First-principles data

Q: What does DFT-PBE give for B2 ruthenium aluminide (uniaxial strain ε = -1% along [111])?
A: The average volume per atom is 13.5 Å3/atom.
Experiment gives unstrained RuAl (Pm-3m) a volume of 13.39 Å³/atom (diffraction).

Q: What does DFT-PBEsol give for SnInAu$_4$ (#5) (biaxially strained by -0.8% in the (001) plane)?
A: The average volume per atom is 19.4 Å3/atom.

Q: What does Stillinger-Weber (force field) give for ordered ZnSe$_{0.5}$Te$_{0.5}$ (#156)?
A: The average volume per atom is 25.6 Å3/atom.

Task: estimate the PBE+D3(BJ) result for NaLuH$_2$F$_2$ (#160) (remark: doubtful).
Answer: reciprocal of the direction-averaged inverse hole effective mass 4.445 m₀

Q: What does DFT-PBEsol give for SnGe2Si3N8 (C2/m)?
A: The shortest Si–X distance (X in the first shell) is 1.772 Å and the maximum first-shell Si–neighbour separation r$_{max}$ is 1.967 Å.

Q: What does PBE+D3(BJ) give for ordered SnS$_{1.5}$Se$_{0.5}$ (#156) (biaxially strained by -2% in the (0001) plane)?
A: The lattice constant a is 3.635 Å, the cell parameter along the c axis is 23.88 Å, the D$_{calc}$ is 5.016 g/cm³, the mean nearest-neighbour distance is 2.599 Å, the shortest S–X distance (X in the first shell) is 2.573 Å and the maximum first-shell S–neighbour separation r$_{max}$ is 2.576 Å.

Task: estimate the RPBE result for ordered CuGaS$_{0.5}$Se$_{1.5}$ (#5) (remark: doubtful: it includes the strain energy of another functional's geometry).
Answer: heat of formation -0.46 eV per atom

Task: estimate the DFT-PBEsol result for NbTa$_2$K$_3$O$_9$ (#123) (under +6.75% shear between [100] and [001]) (remark: doubtful).
Answer: reciprocal of the direction-averaged inverse hole effective mass 1.435 m₀

Task: estimate the DFT-PBE result for TiNiSi2 (P4/mmm) (+2.4% uniaxial strain along [001]).
Answer: density of states N(E) averaged over approximately E$_F$ ± 0.2 eV 0.504 states/eV per atom, average Fermi velocity 4.116 10⁵ m/s, E(ε) − E(0) 4.423 meV atom⁻¹ and axial stress under uniaxial loading (tensile positive) 4.540 GPa

Task: estimate the LAK result for a 2D form of GeSSe (remark: doubtful).
Answer: CBM depth below vacuum 5.80 eV

Task: estimate the DFT-PBE result for Lu$_2$Si$_3$N$_4$O$_3$ (#113) (remark: doubtful).
Answer: heat of formation -2.00 eV per atom

Q: What does DFT-PBEsol give for SrCd2As2 (P-3m1) (+3% uniaxial strain along [1-100])?
A: The lowest Γ-point phonon frequency excluding acoustic modes (imaginary reported as negative) is 59.06 cm^-1.

Q: What does rev-vdW-DF2 give for F₂H₂InSc (R3m, rhombohedral) (on the lattice of ScAuH2F2)?
A: The mean nearest-neighbour distance is 2.002 Å and the mean distance d$_{avg}$ of the 3 nearest atoms from the In site is 2.123 Å.

Q: What does DFT-PBE give for MoP (P63/mmc)?
A: The density of states N(E) averaged over approximately E$_F$ ± 0.2 eV is 0.422 states/eV per atom and the average Fermi velocity is 6.078 10⁵ m/s.

Task: estimate the DFT-PBE result for GeSi$_5$C$_5$Sn (#156) (biaxially strained by -1% in the (0001) plane).
Answer: ε$_{zz}$ (z normal to the (0001) plane) 0.357 %

Q: What does rev-vdW-DF2 give for ordered WSe$_{0.25}$Te$_{1.75}$ (#156) (uniaxial strain ε = -3% along [1$\bar{1}$00])?
A: The lattice constant a is 3.432 Å, the cell parameter along the c axis is 28.14 Å, the D$_{calc}$ is 9.703 g/cm³, the mean nearest-neighbour distance is 2.687 Å, the shortest Te–X distance (X in the first shell) is 2.712 Å and the maximum first-shell Te–neighbour separation r$_{max}$ is 2.740 Å.

Task: estimate the DFT-PBEsol result for P-AlTi$_3$C.
Answer: lowest Γ-point phonon frequency excluding acoustic modes (imaginary reported as negative) 226.3 cm^-1

Q: What does DFT-PBEsol give for LuYSi$_2$O$_7$ (#5)?
A: The Debye temperature from elastic constants is 498.1 K.

Task: estimate the SevenNet-l3i5 (machine-learned potential) result for TaHfC$_2$ (#123) (remark: without LO-TO splitting).
Answer: maximum zone-center phonon frequency (no LO-TO splitting) 553 cm^-1

Q: What does HSE06@PBE give for α-molybdic oxide (#62)?
A: The calculated smallest direct gap is 4.266 eV.
As measured, MoO3 (orthorhombic alpha-MoO3, Pnma) has a smallest direct gap of 3.2 eV (nanostructure, diffuse reflectance spectroscopy).

Task: estimate the DFT-PBE result for ZnSnO$_2$ (#123).
Answer: heat of formation -0.85 eV per atom

Q: What does DFT-PBE give for In$_3$Cu$_7$ (#5) (uniaxial strain ε = +2% along [010])?
A: The density of states N(E) averaged over approximately E$_F$ ± 0.2 eV is 0.274 states/eV per atom and the E(ε) − E(0) is 1.228 meV atom⁻¹.

Q: What does PBE+U give for Ruddlesden–Popper Ti$_3$Gd$_2$Na$_2$O$_{10}$?
A: The magnetic moment is 0.82 μ_B/atom.

Task: estimate the DFT-r2SCAN result for SrSeS (#9).
Answer: lowest Γ-point phonon frequency excluding acoustic modes (imaginary reported as negative) 63.03 cm^-1

Q: What does SevenNet-l3i5 (machine-learned potential) give for RhCo (Imma)?
A: The G$_{VRH}$ is 86.12 GPa, the VRH-averaged elastic modulus E is 223.2 GPa, the Γ-point frequency of the computational cell's topmost phonon branch is 288.6 cm^-1, the energy relative to the ordered R$\bar{3}$m structure is -8.606 meV atom⁻¹, the ν$_{VRH}$ is 0.296 and the polycrystalline longitudinal sound velocity is 5.258 km s⁻¹.

Q: What does MACE-MPA-0 (machine-learned potential) give for HfNbO4 (Pmn21)?
A: The heat of formation is -3.02 eV per atom.

Task: estimate the DFT-PBE result for YFe2B2 (I4/mmm) (-3% biaxial strain in the (100) plane).
Answer: density of states N(E) averaged over approximately E$_F$ ± 0.2 eV 0.731 states/eV per atom, spin polarisation in the vicinity of the Fermi level -41.59 %, highest spin moment of any atom 0.703 Bohr magnetons, E(ε) − E(0) 19.62 meV atom⁻¹ and mean in-plane stress (negative in compression) -8.788 GPa

Task: estimate the DFT-PBEsol result for alpha-zirconium monosilicide.
Answer: bulk modulus B$_0$ 152 GPa

Q: What does DFT-PBEsol give for NaScMn4As4 (C2/m) (+2% biaxial strain in the (010) plane, other dimensions held)?
A: The mean nearest-neighbour distance is 2.486 Å, the shortest As–X distance (X in the first shell) is 2.354 Å and the maximum first-shell As–neighbour separation r$_{max}$ is 3.057 Å.

Task: estimate the DFT-PBE result for LaSnPb2 (P4/mmm) (remark: doubtful).
Answer: average Fermi velocity 5.104 10⁵ m/s

Task: estimate the DFT-PBE result for Co$_5$Ti$_3$B$_2$ (#127).
Answer: heat of formation -0.56 eV per atom

Task: estimate the DFT-PBE result for SnLaLiP$_2$ (#47) (keeping the LiLaPbP$_2$ lattice).
Answer: mean nearest-neighbour distance 2.725 Å and mean distance d$_{avg}$ of the 8 nearest atoms from the Sn site 2.938 Å